Formula	Space group	Case	experimental value	Method	Remark	Result
L21 MnRh2Sn	-	-	saturation moment per atom = 0.775 μB (L2_1)	r2SCAN+rVV10	-	net spin moment 1.3 μ_B/atom
WTeMo2O12	P4	-2.25% biaxial strain in the (100) plane, other dimensions held	-	GLLB-SC	doubtful	me* 0.37 mₑ
ordered GaAs0.5P0.5	Cm	+2% uniaxial strain along [001], other dimensions held	-	revPBE+D3	-	me* 0.08 mₑ
Al3Ta3N8	P-6	-	-	GGA-PBEsol	doubtful: it includes the strain energy of another functional's geometry	formation enthalpy -1.1 eV/atom
cubic perovskite CaFeO3	-	-	-	GGA-PBEsol	doubtful: the k-mesh, or the interpolation on it, may be too coarse	net spin moment 0.7 μ_B/atom
ScNbFe4	P-6m2	-	-	PET-OMat-S (machine-learned potential)	-	formation enthalpy -0.2 eV/atom
PdNi3	Cmmm	-	-	WC	-	N(E) within ~0.2 eV of EF 1.645 states/eV per atom; spin polarization near the Fermi level -78.56 %; largest on-site spin moment 0.743 μB
ordered Sr0.5Ca0.5NbO3	P4/mmm	-	-	SevenNet-0 (machine-learned potential)	-	VRH shear modulus G 62.38 GPa; VRH Young's modulus 167.6 GPa; elastic stiffness constant C11 331.6 GPa; elastic stiffness constant C12 101.3 GPa; elastic stiffness constant C13 101.3 GPa; elastic stiffness constant C33 336.1 GPa
ordered GaSe0.625S0.375	P3m1	-	-	PBE+D3(BJ)	doubtful	mass per unit volume 4.682 g/cm^3; c lattice constant 31.29 Å
Pt4SiPb3	Pm	-	-	PET-MAD-S 1.6 (machine-learned potential)	doubtful: it relaxed to a cell whose proportions differ from the given one's by over 8%	bulk modulus K 74 GPa
Co2AgAl2	I4/mmm	-	-	SevenNet-l3i5 (machine-learned potential)	doubtful: it relaxed to a cell whose proportions differ from the given one's by over 8%	formation enthalpy -0.3 eV/atom
ferrite (Fe)	-	+3% biaxial strain in the (001) plane, other dimensions held	unstrained Fe (Im-3m): saturation moment per atom = 2.221 μB (0 K)	r²SCAN	-	net spin moment 2.6 μ_B/atom
GeSi2O6	C222	-2.25% biaxial strain in the (001) plane, other dimensions held	-	GGA-PBEsol	doubtful	shortest Ge–neighbor distance in the first coordination shell 1.717 Å; maximum first-shell bond length around germanium 1.717 Å
ordered Sn0.75Si0.75Ge0.5C	Cm	+3% biaxial strain in the (001) plane, other dimensions held	-	GGA-PBE	-	theoretical band gap 0.0 eV
anatase TiO2	I41/amd	-0.5% uniaxial strain along [110]	unstrained TiO2 (I41/amd): volume = 11.36 Å³/atom (diffraction)	GGA-PBEsol	-	average volume per atom 11 Å^3/atom
HfTaTi2Si4	Pmmm	-	-	r²SCAN	-	N(E) within ~0.2 eV of EF 0.530 states/eV per atom
ordered In0.75Ga0.25Sb0.25P0.75	R3m	-1.5% biaxial strain in the (0001) plane	-	LDA	-	(0001) out-of-plane strain 1.004 %
WMo2N3	P63/mmc	-	-	PET-MAD-S 1.6 (machine-learned potential)	without LO-TO splitting	highest optical phonon frequency at Γ 592 cm-1
PbCaTi2O6	Cmcm	-	-	GGA-PBE	-	average volume per atom 12 Å^3/atom
TiFeCoNi	P4mm	on the lattice of TiFeCoPt	-	GGA-PBE	-	net spin moment 0.8 μ_B/atom
HfNbN2	C2/m	-	-	GGA-PBE	-	average volume per atom 11 Å^3/atom
Pt2Si	I4/mmm	+1.5% uniaxial strain along [001], other dimensions held	-	LDA	-	N(E) within ~0.2 eV of EF 0.239 states/eV per atom; mean Fermi speed 11.01 10⁵ m/s; strain energy 2.824 meV per atom; σ (uniaxial, tension positive) 4.248 GPa
ordered Mg0.5Cd0.25Hg0.25Te	Cm	-	-	PET-OMat-S (machine-learned potential)	-	bulk modulus K 35 GPa
Ba2CaWS6	I4/m	+3% biaxial strain in the (100) plane, other dimensions held	-	GGA-PBEsol	-	average nearest-neighbour interatomic distance 2.587 Å; shortest Ba–neighbor distance in the first coordination shell 3.199 Å; maximum first-shell bond length around barium 3.553 Å
TaW2CN2	P-6m2	-	-	rSCAN	-	theoretical band gap 0.0 eV
InGa3O6	Cm	+1.6% uniaxial strain along [001]	-	GGA-PBE	-	maximum first-shell bond length around oxygen 2.229 Å; mean ε_trans -0.524 %
ZrN	P63/mmc	-	ZrN (Fm-3m): volume = 11.99 Å³/atom (diffraction)	r2SCAN+rVV10	-	average volume per atom 12 Å^3/atom
NbSSe	-	2D sheet, +1% biaxial strain in its plane	-	GFN1-xTB (tight binding)	-	N(E) within ~0.2 eV of EF 1.553 states/eV per atom; strain energy 1.672 meV per atom; mean normal membrane stress (tension positive) 0.694 N/m
Mg3Sn2Se2Te3	I4mm	at 2 GPa	-	GGA-PBE	-	average volume per atom 26 Å^3/atom
CdCu3O4	Pm	at 5 GPa	-	GGA-PBEsol	-	maximum first-shell bond length around oxygen 2.160 Å; volume change -3.659 %
Re3Fe3Pt2	Amm2	-	-	WC	doubtful: it includes the strain energy of another functional's geometry	formation enthalpy -0.1 eV/atom
Cr3Fe3Ge2	Amm2	-	-	GGA-PBEsol	-	net spin moment 0.8 μ_B/atom